We ran r²SCAN+rVV10 on 1T-chromium disulfide and found that its largest atom-resolved magnetic moment is 2.43 μB, its magnetization is 0.48 T, its magnitude of the spin polarization at the Fermi level is 70 % and its ferromagnetic stabilization energy relative to the lowest competing magnetic order is 45 meV per magnetic atom.

When MgGa3Ru4(BO3)8 (R-3) is calculated with DFT-r2SCAN, the largest atom-resolved magnetic moment is 0.78 μB, the magnetization is 0.16 T, the magnitude of the spin polarization at the Fermi level is 100 % and the ferromagnetic stabilization energy relative to the lowest competing magnetic order is 5 meV per magnetic atom.

When CrCo2Pd4 (C2/m) is calculated with DFT-r2SCAN, the largest atom-resolved magnetic moment is 3.36 μB, the magnetization is 0.57 T, the magnitude of the spin polarization at the Fermi level is 38 % and the ferromagnetic stabilization energy relative to the lowest competing magnetic order is -54 meV per magnetic atom.

We ran r²SCAN+U+rVV10 on manganese(II) hexafluoroarsenate (R-3) and found that its largest atom-resolved magnetic moment is 4.28 μB, its magnetization is 0.00 T and its ferromagnetic stabilization energy relative to the lowest competing magnetic order is -1 meV per magnetic atom.

We ran DFT-r2SCAN on Mn5Si (C2/m) and found that its largest atom-resolved magnetic moment is 3.44 μB, its magnetization is 0.08 T and its magnitude of the spin polarization at the Fermi level is 38 %.

We ran DFT-r2SCAN on hexagonal gadolinium indate (remark: the magnetic order is undecided) and found that its largest atom-resolved magnetic moment is 6.87 μB, its magnetization is 0.38 T and its ferromagnetic stabilization energy relative to the lowest competing magnetic order is -3 meV per magnetic atom.

We ran DFT-r2SCAN on RuMg2O4 (P4_122) and found that its largest atom-resolved magnetic moment is 1.22 μB, its magnetization is 0.00 T and its ferromagnetic stabilization energy relative to the lowest competing magnetic order is -3 meV per magnetic atom.

We ran DFT-r2SCAN on Co2Ni9 (Cmcm) and found that its largest atom-resolved magnetic moment is 2.03 μB, its magnetization is 1.03 T, its magnitude of the spin polarization at the Fermi level is 71 % and its ferromagnetic stabilization energy relative to the lowest competing magnetic order is 22 meV per magnetic atom.

When BaFe2(P2O7)2 (P-1) is calculated with DFT-HSE06, the largest atom-resolved magnetic moment is 4.09 μB, the magnetization is 0.00 T and the ferromagnetic stabilization energy relative to the lowest competing magnetic order is -10 meV per magnetic atom.

When IrSr2LiO6 (I4/m) is calculated with DFT-r2SCAN (remark: the magnetic order is undecided), the largest atom-resolved magnetic moment is 0.76 μB, the magnetization is 0.19 T and the ferromagnetic stabilization energy relative to the lowest competing magnetic order is 3 meV per magnetic atom.

We ran DFT-r2SCAN on Ba7MgIr8F48 (P1) (remark: the magnetic order is undecided) and found that its largest atom-resolved magnetic moment is 0.57 μB.

We ran DFT-r2SCAN on PtCo (P6_3/mmc) and found that its largest atom-resolved magnetic moment is 2.25 μB, its magnetization is 1.07 T, its magnitude of the spin polarization at the Fermi level is 54 % and its ferromagnetic stabilization energy relative to the lowest competing magnetic order is 12.4 meV per magnetic atom. In experiments on PtCo (CuAuI type, P4/mmm), the ordered moment is 1.6 μB (for Co, ordered). In experiments on PtCo (L1_0, P4/mmm), the saturation magnetisation is 1.01 T (298 K).

When nickel orthovanadate (P4_332) is calculated with DFT-HSE06 (remark: the magnetic order is undecided), the largest atom-resolved magnetic moment is 1.70 μB and the magnetization is 0.08 T. When Ni3V2O8 (Cmce) is measured, the ordered moment is 2.28 μB (single crystal, for Ni, 0.1 K, single-crystal neutron diffraction).

We ran DFT-r2SCAN on V3O7 (P4/nmm) (remark: the magnetic order is undecided) and found that its largest atom-resolved magnetic moment is 0.51 μB, its magnetization is 0.00 T, its magnitude of the spin polarization at the Fermi level is 0.00 % and its ferromagnetic stabilization energy relative to the lowest competing magnetic order is -1 meV per magnetic atom.

When Os7Yb4Ge6 (Im-3m) is calculated with DFT-r2SCAN, the largest atom-resolved magnetic moment is 0.42 μB, the magnetization is 0.00 T, the magnitude of the spin polarization at the Fermi level is 0.00 % and the ferromagnetic stabilization energy relative to the lowest competing magnetic order is -19 meV per magnetic atom.

We ran r²SCAN+rVV10 on WBiCs5O3 (Cmc2_1) (remark: the magnetic order is undecided) and found that its largest atom-resolved magnetic moment is 0.07 μB, its magnetization is 0.02 T and its magnitude of the spin polarization at the Fermi level is 56 %.

We ran DFT-r2SCAN on Nb7Ni3O20 (Cm) (remark: the magnetic order is undecided) and found that its largest atom-resolved magnetic moment is 1.63 μB, its magnetization is 0.00 T, its magnitude of the spin polarization at the Fermi level is 0.00 % and its ferromagnetic stabilization energy relative to the lowest competing magnetic order is -2.4 meV per magnetic atom.

We ran DFT-r2SCAN on Fe4ScSi2 (Pnnm) and found that its largest atom-resolved magnetic moment is 2.43 μB, its magnetization is 0.00 T, its magnitude of the spin polarization at the Fermi level is 0.00 % and its ferromagnetic stabilization energy relative to the lowest competing magnetic order is -6.5 meV per magnetic atom.

We ran DFT-r2SCAN on Sc4N3Br (P3m1) and found that its largest atom-resolved magnetic moment is 0.16 μB, its magnetization is 0.05 T, its magnitude of the spin polarization at the Fermi level is 23 % and its ferromagnetic stabilization energy relative to the lowest competing magnetic order is 6.8 meV per magnetic atom.

When Fe9Si12B3O40NH8 (Cm) is calculated with r²SCAN+U+rVV10 (remark: the magnetic order is undecided), the largest atom-resolved magnetic moment is 3.46 μB, the magnetization is 0.41 T and the ferromagnetic stabilization energy relative to the lowest competing magnetic order is 0.0 meV per magnetic atom.

We ran DFT-r2SCAN on Co3Sr4O10 (P2_1/c) (remark: the magnetic order is undecided) and found that its largest atom-resolved magnetic moment is 0.79 μB, its magnetization is 0.17 T and its ferromagnetic stabilization energy relative to the lowest competing magnetic order is -1 meV per magnetic atom.

When NiCoTe4 (P2/m) is calculated with DFT-r2SCAN, the largest atom-resolved magnetic moment is 0.64 μB, the magnetization is 0.00 T, the magnitude of the spin polarization at the Fermi level is 0.00 % and the ferromagnetic stabilization energy relative to the lowest competing magnetic order is -12.1 meV per magnetic atom.

We ran DFT-r2SCAN on GaMn2O6 (Pbcn) and found that its largest atom-resolved magnetic moment is 2.38 μB, its magnetization is 0.70 T and its ferromagnetic stabilization energy relative to the lowest competing magnetic order is 11 meV per magnetic atom.

We ran r²SCAN+U on Ni6WO9 (R-3) and found that its largest atom-resolved magnetic moment is 1.66 μB, its magnetization is 0.00 T and its ferromagnetic stabilization energy relative to the lowest competing magnetic order is -56 meV per magnetic atom.